{"formula": "Hf5Mn4Ru", "sg": "P4/mmm", "xc": "PBEsol", "largest single-site spin moment (m_max) [μB]": 0.848}
{"formula": "Cu1 K1 S3 U1", "sg": "Cmcm, No. 63", "case": "ε_[001] = +1%, uniaxial", "xc": "HSE06", "largest single-site spin moment (m_max) [μB]": 1.876}
{"formula": "defect chalcopyrite manganese selenogallate", "case": "UUDD spin arrangement", "xc": "PBEsol+U", "largest single-site spin moment (m_max) [μB]": 4.346, "energy difference ΔE with respect to the FM-initialised solution [meV per Mn atom]": -1.889, "observed": "MnGa2Se4 (I-4): ordered moment 4.8 μB (for Mn, neutron powder diffraction at 4.2 and 3 K)"}
{"formula": "β-manganese(II) pyrovanadate", "sg": "C2/m, No. 12", "case": "-0.8% (001) biaxial strain", "xc": "GAM", "largest single-site spin moment (m_max) [μB]": 4.508, "observed": "unstrained Mn2V2O7 (alpha, triclinic, P-1): ordered moment 5.19 μB (single crystal, for Mn, 4 K, single-crystal neutron diffraction refinement)"}
{"formula": "ilmenite-type nickel titanium trioxide", "xc": "PBEsol", "remark": "not the ground state", "largest single-site spin moment (m_max) [μB]": 1.506, "observed": "ordered moment 2.3 μB (for Ni, neutron diffraction)"}
{"formula": "O6 Ta1 Ti1 V1", "sg": "P42nm, No. 102", "xc": "r2SCAN", "largest single-site spin moment (m_max) [μB]": 1.769}
{"formula": "Ba2 O6 Pr1 Ru1", "sg": "P4/mmm, No. 123", "case": "+4.5% strain along [100], no Poisson relaxation", "xc": "PBEsol", "largest single-site spin moment (m_max) [μB]": 1.220, "stress along the uniaxial loading direction (positive for tension) [GPa]": 9.736, "observed": "unstrained Ba2 O6 Pr1 Ru1 (P21/c): ordered moment 2.2 μB (for Pr, give or take 0.1, at 7 K, by neutron diffraction)"}
{"formula": "Ir1 Mn2 O4", "sg": "P2/m, No. 10", "xc": "vdW-DF-cx", "largest single-site spin moment (m_max) [μB]": 4.401}
{"formula": "Mn1 Te4 Ti1", "sg": "P-3m1, No. 164", "case": "+1.5% (0001) biaxial strain", "xc": "HSE06", "largest single-site spin moment (m_max) [μB]": 3.832}
{"formula": "Ni1 O4 V1", "sg": "Imma, No. 74", "xc": "HSE06", "largest single-site spin moment (m_max) [μB]": 0.908}
{"formula": "Sr3Cu2Fe2O5Se2", "sg": "I4/mmm", "xc": "PBEsol+U", "largest single-site spin moment (m_max) [μB]": 4.271, "observed": "ordered moment 3.6 μB (for Fe, 2 K, neutron powder diffraction)"}
{"formula": "layered LiCrO2", "sg": "R-3m", "case": "spins alternating (11-20) planes", "xc": "PBEsol", "largest single-site spin moment (m_max) [μB]": 2.233, "energy referenced to the state obtained from a ferromagnetic (FM) initial guess [meV per Cr atom]": -131.9, "observed": "LiCrO2 (R-3m): ordered moment 2.68 μB (for Cr, neutron diffraction)"}
{"formula": "VB2F8", "sg": "C2/m", "xc": "r2SCAN+D3(BJ)", "largest single-site spin moment (m_max) [μB]": 2.727}
{"formula": "Co2CrGaO6", "sg": "R3", "case": "-1.6% biaxial strain in the (0001) plane", "xc": "PBEsol", "largest single-site spin moment (m_max) [μB]": 2.502, "median energy of optical transitions [eV]": 1.281, "strain energy [meV atom⁻¹]": 5.848, "average in-plane stress (tensile positive) [GPa]": -6.329}
{"formula": "rhombohedral CrCl3", "sg": "R-3", "xc": "rev-vdW-DF2", "largest single-site spin moment (m_max) [μB]": 2.842, "observed": "ordered moment 2.86 μB (for Cr, at 5.5 K, by neutron diffraction, on a single crystal)"}
{"formula": "cupric molybdate (CuMoO4)", "sg": "Cmcm, No. 63", "case": "ε_[100] = +0.8%, uniaxial", "xc": "HSE06", "largest single-site spin moment (m_max) [μB]": 0.770, "strain energy [meV atom⁻¹]": 0.462, "stress along the uniaxial loading direction (positive for tension) [GPa]": 1.490}
{"formula": "Pu2SOF2", "sg": "P-4m2", "xc": "LDA+U", "largest single-site spin moment (m_max) [μB]": 4.474}
{"formula": "cobalt(II) antimonate (CoSb2O6)", "sg": "P-31m, No. 162", "xc": "LDA", "largest single-site spin moment (m_max) [μB]": 2.526, "observed": "CoSb2O6 (P42/mnm): ordered moment 3.3 μB (for Co, give or take 0.2, extrapolated to 0 K, by neutron diffraction)"}
{"formula": "Sn2MnSe3S3", "sg": "Cm", "case": "+1.5% biaxial strain in the (001) plane", "xc": "r2SCAN", "largest single-site spin moment (m_max) [μB]": 3.392}
{"formula": "Al2 Cr1 S4", "sg": "P-1, No. 2", "xc": "r2SCAN", "largest single-site spin moment (m_max) [μB]": 3.424}
{"formula": "wolframite-type iron orthovanadate", "sg": "P2/c, No. 13", "xc": "HLE17", "largest single-site spin moment (m_max) [μB]": 3.972, "observed": "FeVO4 (P-1): ordered moment 4.51 μB (for Fe, the largest of three sites, along the ellipse's major axis, at 2 K, by neutron diffraction)"}
{"formula": "Br1 Er1 Se1", "sg": "Pmmn, No. 59", "case": "with the lattice vectors of ErSeI", "xc": "MS-B86bl", "largest single-site spin moment (m_max) [μB]": 2.784}
{"formula": "Br12 Os1 Te2", "sg": "C2/m, No. 12", "xc": "r2SCAN+rVV10", "largest single-site spin moment (m_max) [μB]": 1.333}
{"formula": "Ag2 Mn2 Ni1 O6", "sg": "R3, No. 146", "xc": "r2SCAN", "largest single-site spin moment (m_max) [μB]": 2.839}